Crystal	Symmetry	System	Functional	Remark	net spin moment [μ_B/atom]	measured
RbFeO6Cl	P312, trigonal	-	AM05	-	0.22	-
Sr2Mn4PbGe3	Amm2, orthorhombic	-	PBEsol	-	0.82	-
Co5Pd	P-3m1, trigonal	at 10 GPa	PBEsol+SOC	-	1.42	-
BaCrNiAs2	I-4m2, tetragonal	at 4 GPa	LAK	doubtful	0.40	-
Hf2CrN3	Immm	-1.5% biaxial strain in the (001) plane	r²SCAN+rVV10	-	0.43	-
CrFe4Co	F-43m, cubic	-	PBEsol	doubtful	1.00	-
Sr2LaFeO6	Fm-3m	on the lattice of Ba2LaFeO6	PBEsol	-	0.30	-
VRuCuAu	Pmmm	-	WC	-	0.25	-
Ti2FeCoAl8	I4/mmm, tetragonal	-	PBEsol	-	0.07	-
LaMnAsO6	P312	-	MS0	-	0.33	-
CoNi2Cu	P4/mmm, tetragonal	-	r2SCAN	-	0.77	-
Ag2NiSn	P4/mmm, tetragonal	on the lattice of Cu2NiSn	PBEsol	-	0.00	-
HfVPtS6	P3m1, trigonal	on the lattice of HfNbPtS6	LDA	-	0.11	-
Ni8Ga	I4/mmm	-	PBEsol	-	0.34	-
FePt4Ni4	I4/mmm, tetragonal	-	r2SCAN	-	0.89	-
BaRuF6	R-3m, rhombohedral	-	r2SCAN	-	0.25	-
FeRh2In	P4/mmm, tetragonal	-4.5% uniaxial strain along [100], other dimensions held	HSE06	-	1.27	-
V3Mn6Zn2Cd	Cmmm	-	PBEsol	doubtful	0.73	-
MnCo2AgN	P4/mmm, tetragonal	-	LDA	-	0.75	-
Co2TiAl	P4/mmm	-	GAM	-	0.25	Co2TiAl (L2_1 Heusler, Fm-3m): saturation moment per atom 0.185 μB
BaIrAsO6	P312, trigonal	-	PBEsol	-	0.22	-
ZrMoSi6	P4/mmm	-	PBEsol+SOC	-	0.03	-
Zr2VRe	R-3m	-	r2SCAN	-	0.00	-
Hf2VS3Se3	P3m1, trigonal	on the lattice of Hf2SnS3Se3	HISS	-	0.11	-
Ba2FeO2F2	I4/mmm, tetragonal	on the lattice of Sr2FeO2F2	PBEsol	-	0.44	-
MnCo	P4/mmm	-	SOGGA	-	0.38	-
MnTe	Cmc21	+0.8% uniaxial strain along [100]	optB88-vdW+U	-	0.00	-
Mn2CoGa	F-43m	+2.4% biaxial strain in the (001) plane	mBEEF	-	2.01	unstrained Mn2CoGa (F-43m): saturation moment per atom 0.495 μB (polycrystal, 5 K, SQUID)
RuNiAg2	Fm-3m, cubic	-	PBEsol	-	0.58	-
TaMoS3Te	P3m1	+2% biaxial strain in the (0001) plane	OFR2	-	0.12	-
W2VS5Te	Cm, monoclinic	-	LAK	-	0.10	-
K2CrOCl5	Cm, monoclinic	-	PBEsol	-	0.11	-